Computed values

| crystal | space group | system | method | remark | highest zone-center phonon frequency [cm-1] | lab value |
|---|---|---|---|---|---|---|
| Li2ClBr | P3m1 | - | DFT-PBEsol | without LO-TO splitting | 369 | - |
| W2PtNi | Pmmm | - | DFT-r2SCAN | without LO-TO splitting | 222 | - |
| ruthenium monosilicide (RuSi) | Pm-3m | on the lattice of CoSi | PET-OMat-S (machine-learned potential) | without LO-TO splitting | 367 | - |
| AgIn2S4 | I4/mmm | - | PET-OMat-S (machine-learned potential) | without LO-TO splitting | 323 | - |
| MoPt | P-6m2 | -3% biaxial strain in the (0001) plane, other dimensions held | PET-OMat-S (machine-learned potential) | without LO-TO splitting | 233 | - |
| Li5SbO5 | C2/m | +3% uniaxial strain along [001], other dimensions held | DFT-PBEsol | without LO-TO splitting | 682 | - |
| InGaN2 | P3m1 | -4.5% uniaxial strain along [1-100] | DFT-r2SCAN | without LO-TO splitting | 674 | - |
| TiMo3N4 | P-6m2 | - | PET-OMat-S (machine-learned potential) | without LO-TO splitting | 627 | - |
| GeSi5 | P2/m | at 2 GPa | SevenNet-0 (machine-learned potential) | without LO-TO splitting | 413 | - |
| Fe2CoCu | Pmmm | - | EAM (force field) | without LO-TO splitting | 284 | - |
| Hg3S2Se | P-3m1 | - | DFT-PBEsol | without LO-TO splitting | 211 | - |
| LiBO2 | P21/c | - | DFT-PBEsol | without LO-TO splitting | 1461 | - |
| PtLiSi | F-43m | +1% biaxial strain in the (001) plane | DFT-PBEsol | without LO-TO splitting | 440 | - |
| Ru4GeSi3 | P21 | - | SevenNet-l3i5 (machine-learned potential) | without LO-TO splitting | 436 | - |
| In2Ga2AlSb5 | R3m | +1.5% biaxial strain in the (0001) plane | DFT-PBE | without LO-TO splitting | 296 | - |
| B3AlIn2N6 | P31m | - | PET-OMat-S (machine-learned potential) | without LO-TO splitting | 1087 | - |
| Li2AgAl | F-43m | on the lattice of Li2AgSn | rev-vdW-DF2 | without LO-TO splitting | 325 | - |
| ThO2 | Pnma | - | DFT-PBEsol | without LO-TO splitting | 595 | ThO2 (Fm-3m): highest zone-centre phonon 465.7 cm⁻¹ (Raman) |
| Ga2AlSbAs2 | Imm2 | - | MACE-MPA-0+D3(BJ) (machine-learned potential) | without LO-TO splitting | 335 | - |
| mercury telluride (HgTe) | F-43m | at 1 GPa | DFT-PBE | without LO-TO splitting | 105 | HgTe (zinc blende, F-43m): highest zone-centre phonon 116 cm⁻¹ (film, 1.5 K, resonant Raman scattering) |
| thortveitite-type cadmium pyroarsenate | - | - | DFT-PBEsol | without LO-TO splitting | 908 | - |
| lanthanum tantalate (LaTaO4) | P2/c | +1% uniaxial strain along [001], other dimensions held | DFT-PBEsol | without LO-TO splitting | 774 | unstrained LaTaO4 (P21/c): highest zone-centre phonon 832 cm⁻¹ (polycrystal, 97.5% dense, infrared reflectivity fit) |
| InAlO3 | C2/m | - | DFT-PBEsol | without LO-TO splitting | 773 | - |
| SnPbSeTe | P4/mmm | - | PET-OMAD-S (machine-learned potential) | without LO-TO splitting | 96 | - |
| B11 ZrAg | P4/nmm | - | DFT-r2SCAN | without LO-TO splitting | 211 | - |
| matlockite-type calcium hydride bromide | - | +1% biaxial strain in the (001) plane | revPBE+D3(BJ) | doubtful: it relaxed to a cell whose proportions differ from the given one's by over 8%; without LO-TO splitting | 1004 | - |
| magnesium tin nitride (MgSnN2) | P3m1 | on the lattice of MgGeN2 | PBE+D3(BJ) | without LO-TO splitting | 758 | - |
| ScHO2 | Cmc21 | at 2 GPa | rev-vdW-DF2 | without LO-TO splitting | 2990 | - |
| AlBNAs | R3m | - | PET-OMAD-S (machine-learned potential) | without LO-TO splitting | 848 | - |
| tantalum disulfide (TaS2) | - | 2D sheet, +1.5% biaxial strain in its plane | DFT-PBE | without LO-TO splitting | 381 | - |
| CdZnO2 | P3m1 | -1.5% biaxial strain in the (0001) plane | PET-OMAD-S (machine-learned potential) | without LO-TO splitting | 541 | - |
| CaY | Pm-3m | -3% uniaxial strain along [110], other dimensions held | DFT-PBE | without LO-TO splitting | 185 | - |